DFT results

Fe₂NiSn in F-43m by DFT-HSE06 => volume 13.7 Å³ per atom
Cu₂ZnSnSe₂S₂ in Pmn2₁ by PET-MAD-S 1.6+D3(BJ) (machine-learned potential) => volume 21.1 Å³ per atom
Ga₄BSb₅ in I-4m2 by DFT-PBEsol => volume 26.1 Å³ per atom
ordered BaTeSe₀.₅S₀.₅ in P1 by PET-OMat-S (machine-learned potential) => volume 37.8 Å³ per atom
ordered W₀.₅Mo₀.₅Te₁.₂₅Se₀.₇₅ in Pm by optB88-vdW => volume 25.2 Å³ per atom
Pb4Se3Te in Cmmm by GFN1-xTB (tight binding) => volume 27.0 Å³ per atom
Pb₃Sn₂Se₂Te₃ in Imm2 by DFT-r2SCAN => volume 31.8 Å³ per atom
B2 NiMn in Pm-3m by HISS => volume 13.0 Å³ per atom [experiment: volume = 13.23 Å³/atom (diffraction)]
Ti₃S₄Te₂ in P-3m1 by r²SCAN+rVV10 => volume 21.9 Å³ per atom
BaSrCu3O5 in Amm2, -1% biaxial strain in the (001) plane by DFT-r2SCAN => volume 13.9 Å³ per atom
W₂TaB₂ in P4/mbm by DFT-HSE06 => volume 11.8 Å³ per atom
Sc₂AuGa₃ in P3m1 by DFT-r2SCAN => volume 18.3 Å³ per atom